crystal; symmetry; system; method; remark; result; measured
V2TeSe6; P-31m, #162; on the lattice of Sn2TeSe6; HSE12; -; calculated band gap 0.00 eV; -
Ta3NaK2O9; P-3m1, #164; -; HSE06 hybrid DFT; -; calculated band gap 3.57 eV; -
ScB3N4; P-43m, #215; -; r2SCAN+SOC; -; average volume per atom 7.8 Å3/atom; -
MoWSi2C4; P3m1; -; r2SCAN meta-GGA; -; formation energy per atom 0.13 eV/atom; -
cadmium oxide; Fm-3m, #225; +2% biaxial strain in the (001) plane, other dimensions held; DFT-LDA; -; calculated band gap 0.00 eV; unstrained CdO (Fm-3m): optical gap = 2.5 eV (direct)
NbSbTe; P4/nmm, #129; -; DFT-LDA; -; formation energy per atom -0.02 eV/atom; -
AlNi4U; F-43m, #216; -; DFT (PBEsol); without LO-TO splitting; highest optical phonon frequency at Γ 382 cm-1; -
MgCd6ZnS8; P-42m; -; GW (G₀W₀@r2SCAN); -; calculated minimum vertical band gap 2.638 eV; -
Au5Fe2Si; Pbam, #55; -; DFT (PBEsol); not the ground state; formation energy per atom 0.17 eV/atom; -
NbBi2CsSe6; C2/m, #12; -; DFT (PBEsol); doubtful; CBM effective mass 0.86 m_e; -
Zn3CdBe3S7; R3m, #160; -; DFT (PBEsol); -; calculated band gap 1.85 eV; -
HfAlN; P4/nmm; -; r2SCAN meta-GGA; -; "DOS near EF (about ±0.2 eV) 0.287 states/eV per atom; Hill shear modulus 95.65 GPa; isotropic Young's modulus in the Voigt–Reuss–Hill (VRH) scheme 236.3 GPa; elastic stiffness constant C11 349.6 GPa; elastic stiffness constant C12 147.4 GPa; elastic stiffness constant C13 87.69 GPa"; -
CuMg2; P4/mmm, #123; -; WC; -; "DOS near EF (about ±0.2 eV) 0.386 states/eV per atom; Fermi velocity averaged over the Fermi surface 9.243 10⁵ m/s; total-energy difference E − E_P-3m1 -89.53 meV atom⁻¹"; -
Cr3Sn; Pm-3n; -; r2SCAN meta-GGA; doubtful; elastic stiffness constant C12 150.9 GPa; -
chalcopyrite silver aluminium selenide; -; -1.6% uniaxial strain along [110]; r2SCAN0; -; "calculated minimum vertical band gap 3.295 eV; median ħω of optical transitions 7.599 eV"; unstrained AgAlSe2 (I-42d): band gap = 2.7 eV (powder, diffuse reflectance)
BaLa2SnO6; R-3; -; GW (G₀W₀@HSE06); -; calculated band gap 5.48 eV; -
Sn2CdMg3Se6; P4mm, #99; -; HSE06 hybrid DFT; -; DOS near EF (about ±0.4 eV) 0.039 states/eV per atom; -
Pb2CaNSb; P4/mmm; -; HSE06 hybrid DFT; -; calculated band gap 0.00 eV; -
Ni2GeSi; P21, #4; -; MACE-MPA-0 (machine-learned potential); without LO-TO splitting; highest optical phonon frequency at Γ 339 cm-1; -
SnAg4Au5; P3m1, #156; -; r2SCAN meta-GGA; -; "crystallographic density Dx 12.56 g/cm^3; mean NN distance 2.746 Å; unit-cell edge length a 4.542 Å; unit-cell edge length c 11.36 Å; average of the 11 shortest interatomic distances from the Sn site 2.954 Å"; -
rhenium hexafluoride; R-3, #148; at 4 GPa; r2SCAN+D3(BJ); -; "mean NN distance 1.833 Å; distance from rhenium to the closest atom in its first coordination shell 1.833 Å; maximum distance from Re to its first-shell neighbors 1.833 Å"; -
Sn2FeBa3O9; P-3m1, #164; at 10 GPa; MS1; doubtful: the cell isn't fully relaxed; "DOS near EF (about ±0.4 eV) 0.168 states/eV per atom; spin polarization near the Fermi level -99.49 %; maximum local spin moment 1.611 μB"; -
CoTiGe; P63mc, #186; -; HSE06 hybrid DFT; -; frequency of the lowest Γ-point optical mode (negative values denote imaginary frequencies) 114.8 cm-1; -
Ni2RuTiSi5; P3m1, #156; -; PET-OMat-S (machine-learned potential); -; formation energy per atom -0.43 eV/atom; -
ε-cobalt; P4132, #213; -; PBEsol+DMFT; -; "largest lasting magnetic moment of any d shell in the paramagnetic regime 0.805 μB; largest instantaneous d-electron local moment 1.631 μB; quasiparticle mass renormalization 2.158"; -
CaYSe2; R-3m; -; WC; -; "DOS near EF (about ±0.2 eV) 0.358 states/eV per atom; Fermi velocity averaged over the Fermi surface 6.422 10⁵ m/s"; -
Co5RuMoW; C2, #5; -1.6% uniaxial strain along [010]; r2SCAN meta-GGA; -; "maximum distance from Ru to its first-shell neighbors 2.622 Å; average lateral strain 0.426 %"; -
InB3N2P2; Pmm2, #25; +3% biaxial strain in the (010) plane, other dimensions held; GW (G₀W₀@HSE06); -; "photon energy at which the absorption coefficient reaches 10 μm⁻¹ 1.254 eV; power reflection coefficient at 589 nm 32.99 %; 589 nm refractive index 3.133; 589 nm extinction coefficient 1.273; 193 nm refractive index 2.158; 193 nm extinction coefficient 0.705"; -
molybdenum diarsenide; Cmc21, #36; at 3 GPa; r2SCAN meta-GGA; -; DOS near EF (about ±0.2 eV) 0.168 states/eV per atom; -
Ni2MoCrTi4; P4/mmm, #123; -; DFT (PBEsol); -; average volume per atom 13.7 Å3/atom; -
BiSr2SbO2S3; P-1, #2; P-1 order with 80% unlike pairs; DFT (PBEsol); doubtful: it relaxed to a cell whose proportions differ from the given one's by over 8%; CBM effective mass 0.38 m_e; -
cubic perovskite BaNbO3; Pm-3m; at 2 GPa; DFT-LDA; -; average volume per atom 13.0 Å3/atom; BaNbO3 (Pm-3m) at ambient pressure: volume = 13.18 Å³/atom (diffraction)